Computed values

Within GGA-PBEsol, Ca4Au2PbBi in R-3m is found to have a calculated electronic band gap of 0.0 eV.
Within PBE+D3(BJ)+SOC, 4H-Au (P63/mmc before relaxation) is found to have a calculated electronic band gap of 0.0 eV. In the lab, Au (Fm-3m) shows a band gap of 0 eV (a metal, no gap).
Within revTPSS, rock-salt GeSe (at 2 gigapascals) is found to have a calculated electronic band gap of 0.0 eV. As measured, GeSe (orthorhombic, Pnma) at ambient pressure has a band gap of 1.16 eV.
Within LDA (VWN), HfWS3Se in P3m1 is found to have a calculated electronic band gap of 0.0 eV.
A sheet of WSe2 (on the lattice of WS2) was studied in HSE, where its calculated electronic band gap equals 2.0 eV.
MgAl2O4 spinel in Fd-3m was studied in LDA, where its calculated electronic band gap equals 5.2 eV.
rutile SnO2 was studied in GGA-PBEsol, where its calculated electronic band gap equals 0.6 eV. As measured, it has a band gap of 3.6 eV (300 K, optical).
Mo2SeTe3 in P3m1 (-1% axial strain in the [11-20] direction) was studied in PBE+D3(BJ), where its calculated electronic band gap equals 0.5 eV.
TaNb2VO10 in P-4 (biaxially strained by -2.4% in the (001) plane) was studied in GGA-PBEsol, where its calculated electronic band gap equals 2.3 eV.
Within B3LYP, WMo3O12 in Pm is found to have a calculated electronic band gap of 3.0 eV.
Within HSE03, CuSbBr4 in P2/m (at 4 gigapascals) is found to have a calculated electronic band gap of 1.3 eV.
BaSrO4 in I422 was studied in GW (G₀W₀@PBE), where its calculated electronic band gap equals 4.1 eV.
CdZn3S4 in P4mm was studied in HSE, where its calculated electronic band gap equals 0.0 eV. When Cd0.25Zn0.75S (alloy, P63mc) is measured, the band gap is 3.2 eV (film, optical absorption).
VTa in P-3m1 was studied in r²SCAN, where its calculated electronic band gap equals 0.0 eV.
Ga3AlN4 in Pm (at 20 gigapascals) was studied in GW (G₀W₀@PBEsol), where its calculated electronic band gap equals 4.5 eV. When Ga3AlN4 (alloy, P63mc) is measured, the band gap is 3.95 eV (film, 106 nm, 300 K, spectroscopic ellipsometry).
Sn3Si5 in Cm (-3.6% strain along the [100] axis, no transverse cell relaxation) was studied in LAK, where its calculated electronic band gap equals 0.0 eV.
Within GGA-PBEsol, KBr in Fm-3m (lattice fixed to that of RbBr) is found to have a calculated electronic band gap of 4.0 eV. Experiment gives unstrained KBr (NaCl structure, Fm-3m) a band gap of 7.49 eV.
Within LDA, zinc-blende AlAs in F-43m (+2.4% uniaxial strain along [001]) is found to have a calculated electronic band gap of 1.2 eV. Measurements on unstrained AlAs (F-43m) find a band gap of 2.17 eV (300 K, indirect).
Within PBE+D3(BJ), As2S3 in P-1 is found to have a calculated electronic band gap of 1.5 eV. In experiments on As2S3 (amorphous), the optical gap is 2.3 eV (approximate one-photon absorption edge).
Within PBE+D3, Mg3N2O8 in P21/c (-2% uniaxial strain along [001]) is found to have a calculated electronic band gap of 5.0 eV.
Within LDA (VWN), hexagonal close-packed Rh is found to have a calculated electronic band gap of 0.0 eV. When Rh (Fm-3m) is measured, the band gap is 0 eV (a metal, no gap).
Hf2Ti5IrSi8 in Pm (biaxially strained by +1.2% in the (010) plane) was studied in GGA-PBEsol, where its calculated electronic band gap equals 0.0 eV.
Y3TlZnP4 in P-43m ((001) in-plane biaxial strain of +1.6%, no out-of-plane cell relaxation) was studied in HSE06@PBE, where its calculated electronic band gap equals 1.6 eV.
SrPbTi2O6 in P4mm was studied in HSE, where its calculated electronic band gap equals 2.7 eV. In the lab, Pb0.5Sr0.5TiO3 (alloy) shows an optical gap of 3.55 eV (film).
MgCdZn2O4 in Amm2 was studied in GW (G₀W₀@PBE), where its calculated electronic band gap equals 1.7 eV.
thortveitite-type In2Si2O7 ((100) in-plane biaxial strain of +2.25%, no out-of-plane cell relaxation) was studied in HSE06@PBE, where its calculated electronic band gap equals 4.0 eV.
Within PBE+D3(BJ), CuSbS2 in Pmn2_1 (lattice fixed to that of CuSbSe2) (remark: doubtful: the gap is so narrow that the bands may be crossed or inverted) is found to have a calculated electronic band gap of 0.1 eV. As measured, unstrained CuSbS2 (Pnma) has a band gap of 1.4 eV (powder, diffuse reflectance).
Within PBE+U, Sn3STe2 in P-3m1 (lattice fixed to that of Pb3STe2) (remark: doubtful: the gap is so narrow that the bands may be crossed or inverted) is found to have a calculated electronic band gap of 0.0 eV.
ScTaO4 in P-4m2 (at 5 GPa) was studied in GLLB-SC, where its calculated electronic band gap equals 4.8 eV.
Cu2PdSn in P21/m (+1% biaxial strain in the (001) plane) was studied in r²SCAN, where its calculated electronic band gap equals 0.0 eV.
Within GGA-PBE, MgCd3Zn2O6 in Cm (+1.6% biaxial strain in the (001) plane, other dimensions held) is found to have a calculated electronic band gap of 0.4 eV.
Sr2CaMoO6 in Fm-3m (at 2 gigapascals) was studied in GGA-PBEsol, where its calculated electronic band gap equals 2.1 eV. Experimentally, Sr2CaMoO6 (P21/c) at ambient pressure has an optical gap of 2.7 eV (at room temperature, from the onset of optical absorption).